First-principles data

[r2SCAN meta-GGA] MgMnSn [P4/nmm, no. 129]: volume = 21.0 Å³/atom
[HSE06 hybrid DFT] Lu2Hf2O7 [C2/m]: theoretical band gap = 5.75 eV
[HSE06 hybrid DFT] BaAs3 [C2/m], +1.6% biaxial strain in the (001) plane, other dimensions held: energy relative to the unstrained cell = 4.264 meV/atom, mean in-plane stress, positive in tension = 1.491 GPa
[HISS+SOC] BaCaAg2As2 [C2/m, no. 12]: volume = 24.9 Å³/atom
[r2SCAN meta-GGA] BaIr2Sb2 [I4/mmm, no. 139]: volume = 25.0 Å³/atom
[PET-OMat-S+D3(BJ) (machine-learned potential)] AsOF [P21]: volume = 17.0 Å³/atom
[PET-OMat-S (machine-learned potential)] Ta2Cu2Si2AsP [P4mm, no. 99] (remark: without LO-TO splitting): highest zone-center phonon frequency = 410 cm-1
[DFT (PBEsol)] BaHfSiO5 [C2/c]: volume = 14.1 Å³/atom
[vdW-DF2] YSn3Sb4 [Pm-3m, no. 221] (remark: doubtful: the cell and its end members may not have kept one structure): energy of mixing from SnSb and YSb in the Fm-3m structure = 65.64 meV/atom
[DFT (PBEsol)] TaTiPd4Zn2 [Cmmm, no. 65] (remark: doubtful: it relaxed to a cell whose proportions differ from the given one's by over 8%): bulk modulus = 191 GPa
[DFT (PBEsol)] In2SnBr2I2 [C2/m, no. 12]: volume = 35.8 Å³/atom
[MS-B86bl] YZr2Rh3 [P4/mmm, no. 123] (remark: doubtful): density of states within about 0.2 eV of the Fermi level = 0.878 states/eV per atom
[r2SCAN meta-GGA] Hg2Mn3S2Te3 [R3m, no. 160] (remark: not the ground state): volume = 29.3 Å³/atom
[PET-OMat-S (machine-learned potential)] Ca2ZnTe3 [P6322]: volume = 30.5 Å³/atom
[RS-DDH] AuZrPO5 [C2/c, no. 15]: theoretical band gap = 4.71 eV
[DFT (PBEsol)] Cu2ZrTe3 [C2/m, no. 12], under an applied pressure of 6 GPa: lowest optical phonon at the zone centre (negative if imaginary) = 41.25 cm⁻¹
[OFR2] In2MnCdF6 [Fm-3m, no. 225], in the unit cell of In2MnZnF6: largest spin moment on one atom = 4.482 μB
[HSE06 hybrid DFT] NbWPd2 [Pmmm, no. 47]: theoretical band gap = 0.00 eV
[PBEsol+SOC] CoNiHg2 [P4/mmm] (remark: not the ground state): theoretical band gap = 0.00 eV
[PET-OMAD-S (machine-learned potential)] α-SrSiO3 [C2/c]: volume = 14.8 Å³/atom; vs measured: volume 14.92 Å³/atom (293 K, diffraction)
[HSE06 hybrid DFT] Cs2KInBr4 [P2/m, no. 10]: theoretical band gap = 3.79 eV
[DFT (PBEsol)] gallium orthoniobate (GaNbO4) [Cmcm, no. 63]: static dielectric constant = 10.4
[r2SCAN-L] Ac2SeSBr2 [P-4m2, no. 115] (remark: doubtful: it includes the strain energy of another functional's geometry): energy of mixing from AcSBr and AcSeBr in the P4/nmm structure = 11.21 meV/atom
[PET-OMAD-S (machine-learned potential)] Ti2Si [Immm, no. 71] (remark: doubtful: it relaxed to a cell whose proportions differ from the given one's by over 8%): formation energy = -0.55 eV/atom
[AFQMC] SrMg2O3 [Immm, no. 71]: cohesive energy = 5.135 eV/atom
[MACE-MPA-0 (machine-learned potential)] Ca2NiAuIn4 [Amm2]: volume = 23.2 Å³/atom
[r2SCAN+rVV10] V6Sn2O [P-3m1, no. 164] (remark: doubtful: it includes the strain energy of another functional's geometry): formation energy = -0.59 eV/atom
[HISS] TaTiWMo [F-43m, no. 216]: theoretical band gap = 0.00 eV
[HSE06 hybrid DFT] TaVPd2 [P4mm]: theoretical band gap = 0.00 eV
[TM] KScSeTe [R3m, no. 160]: theoretical band gap = 0.90 eV
[SG4] ScNiC2 [Amm2, no. 38]: volume = 10.3 Å³/atom
[r2SCAN+D3(BJ)+SOC] Mo4Se5STe2 [P1, no. 1]: hole mass (harmonic mean over directions) = 1.026 m_e